Simulation summary

Crystal & Symmetry & Case & Functional & Result & lab value \\
\hline
orthorhombic OsOBr$_{2}$ & Immm & on the lattice of OsOCl2 & HSE06+D3(BJ) & wavenumber of the lowest-lying optical phonon at the Brillouin zone centre (negative if imaginary) 104.5 cm-1 & - \\
YBi3O4Se2 & Amm2 & - & PBEsol & cell volume per atom 17.9 Å3/atom & - \\
CsCl-type AgMg & - & - & SevenNet-l3i5 (machine-learned potential) & cell volume per atom 18.6 Å3/atom & volume 17.64 Å³/atom (diffraction) \\
orthorhombic HgTi & Pmma & on the lattice of TiAu & PBEsol & average DOS within approximately ±0.2 eV of the Fermi level 1.117 states/eV per atom; Fermi velocity averaged over the Fermi surface 2.569 10⁵ m/s & - \\